{"compound": "HfSi₅N₈", "space_group": "R3̄m", "method": "PBE0@PBE", "calculated energy gap [eV]": 3.96}
{"compound": "ZrMo5N6", "space_group": "C2/m", "method": "DFT (PBE)", "remark": "doubtful: it includes the strain energy of another functional's geometry", "ΔH_f [eV/atom]": -0.79}
{"compound": "Cs₄CdNi₃F₁₂", "space_group": "R3̄m", "system": "+3.6% biaxial strain in the (0001) plane", "method": "PET-OMat-S+D3(BJ) (machine-learned potential)", "average volume per atom [Å3/atom]": 17.8, "measured": "unstrained Cs4CdNi3F12 (R-3m): volume = 16.70 Å³/atom (diffraction)"}
{"compound": "NbNi3", "space_group": "Pmmn", "system": "-2% biaxial strain in the (001) plane", "method": "PET-MAD-S 1.6 (machine-learned potential)", "average volume per atom [Å3/atom]": 11.8, "measured": "unstrained NbNi3 (Pmmn): volume = 12.32 Å³/atom (diffraction)"}
{"compound": "Pt₅CoSi₂Ge", "space_group": "Pm", "method": "MACE-MPA-0 (machine-learned potential)", "incompressibility [GPa]": 188}
{"compound": "rock salt YN", "system": "-1.6% biaxial strain in the (001) plane", "method": "DFT (r2SCAN)", "calculated energy gap [eV]": 0.50, "measured": "unstrained YN (Fm-3m): band gap = 1.5 eV"}
{"compound": "SiGe", "space_group": "P6₃/mmc", "method": "DFT (PBEsol)", "average volume per atom [Å3/atom]": 17.6}
{"compound": "Ge₂Si", "space_group": "C2/m", "system": "+1% biaxial strain in the (001) plane", "method": "Tersoff (force field)", "remark": "without LO-TO splitting", "highest optical phonon frequency at Γ [cm⁻¹]": 486}
{"compound": "GaAlP₂", "space_group": "Cm", "system": "-1.2% uniaxial strain along [010]", "method": "DFT (r2SCAN)", "remark": "doubtful: the k-points may have missed a band edge, or a crossing of bands", "average electron effective mass [m₀]": 0.35}
{"compound": "KNO₃", "space_group": "R3m", "system": "+1% uniaxial strain along [1-100]", "method": "DFT (PBE)", "average volume per atom [Å3/atom]": 16.6, "measured": "unstrained KNO3 (R3m): volume = 15.92 Å³/atom (diffraction)"}
{"compound": "Ag₂In₃", "space_group": "C2/m", "method": "DFT (r2SCAN)", "calculated energy gap [eV]": 0.00}
{"compound": "HfSiO₄", "space_group": "C2", "method": "DFT (r2SCAN)", "calculated lowest direct band-gap energy E_dir [eV]": 5.075}